Simulation summary

Sc₂TaNbN₄O₂ (space group Pm)
functional: MACE-MPA-0 (machine-learned potential)
remark: without LO-TO splitting
top optical phonon: 730 cm⁻¹

Cr₂ZrS₄ (space group C2/m), spins antiparallel between neighbouring (100) planes
functional: HSE06 hybrid DFT
calculated band gap: 0.00 eV

Fr₂PdF₅ (space group P4/mmm), +1% (001) biaxial strain
functional: r2SCAN meta-GGA
strain normal to the (001) plane: -0.343 %

BaSr2Hg4 (space group Immm), -1.5% biaxial strain in the (001) plane
functional: PET-OMat-S (machine-learned potential)
volume: 34.1 Å³ per atom

Sn₂Zr₂Se₇Te (space group Pm)
functional: rev-vdW-DF2
volume: 26.9 Å³ per atom

Cr7S8 (space group C2/m)
functional: PBEsol+DMFT
remark: not the ground state
largest lasting moment of a d shell in the paramagnet: 2.929 μB
largest instantaneous moment of a d shell: 3.252 μB

Ag₃Zn₆Ga₂BO₁₂ (space group I222), +1.5% (010) biaxial strain
functional: r2SCAN meta-GGA
volume: 11.9 Å³ per atom

Pd₂Si (space group P6̄2m)
functional: DFT (PBEsol)
volume: 13.9 Å³ per atom
observed: volume = 13.94 Å³/atom (diffraction)

Ru₅CoNi (space group R3m)
functional: PET-OMat-S (machine-learned potential)
energy of formation: 0.15 eV per atom

Be₂Si₂P₃Bi (space group C2)
functional: r2SCAN meta-GGA
calculated band gap: 0.67 eV

MgGaAlSe₃Te (space group P1)
functional: DFT (PBEsol)
bulk modulus: 33 GPa

Ta₅NbC₂As₂ (space group Amm2)
functional: DFT (PBEsol)
remark: doubtful
density of states within about 0.2 eV of the Fermi level: 0.484 states/eV per atom

Ru3Ni2Cu (space group P4mm), -2.25% biaxial strain in the (001) plane
functional: r2SCAN meta-GGA
lattice constant a: 2.574 Å
lattice constant c: 11.03 Å
density: 11.00 g/cm³
mean distance to the nearest neighbour: 2.536 Å
shortest distance from Ni to its first shell of neighbours: 2.490 Å
longest distance from Ni to its first shell of neighbours: 2.578 Å

Sc₃Co₂Ag₃ (space group P6̄2m)
functional: optB86b-vdW
volume: 16.9 Å³ per atom

LiLa₂RuO₆ (space group C2/m)
functional: DFT (PBEsol)
net moment: 0.30 μB per atom

Hf₃Ru₄Al (space group R3̄m)
functional: PET-OMat-S (machine-learned potential)
remark: without LO-TO splitting
top optical phonon: 266 cm⁻¹

C₁₀H₈Cl₂CuI₂N₂ (space group P1̄), under uniaxial strain of +1% in the [100] direction
functional: r2SCAN+D3(BJ)
lattice constant a: 4.076 Å
lattice constant b: 8.350 Å
lattice constant c: 10.05 Å
density: 2.686 g/cm³
mean distance to the nearest neighbour: 1.341 Å
shortest distance from C to its first shell of neighbours: 1.081 Å
observed: C10H8Cl2CuI2N2 (P-1): a = 4.01, b = 8.489, c = 10.14 Å (single crystal, 120 K, single-crystal X-ray diffraction, on the paper's own axes)

Li₅NI₂ (space group Immm)
functional: PBEsol+D3(BJ)
volume: 19.0 Å³ per atom

InAl₃BAs₅ (space group Cm)
functional: evGW0@r2SCAN
calculated smallest direct gap: 1.614 eV

ordered Cd₀.₃₇₅Hg₀.₆₂₅O (space group P1), at a pressure of 4 GPa
functional: HSE06+D3(BJ)
calculated band gap: 1.56 eV

Ta₃Cu₄ (space group I4/mmm)
functional: PBEsol+SOC
calculated band gap: 0.00 eV

CuReO₄ (space group I4₁cd)
functional: r2SCAN meta-GGA
energy of formation: -1.43 eV per atom

Hf₂TiSe₆ (space group C2/m), under uniaxial strain of -0.5% in the [010] direction
functional: HSE06+D3
longest distance from Se to its first shell of neighbours: 2.670 Å
mean transverse strain: 0.063 %

HfSn₄S₈Se₂ (space group P3m1)
functional: HSE06 hybrid DFT
remark: doubtful: it includes the strain energy of another functional's geometry
energy of formation: -0.64 eV per atom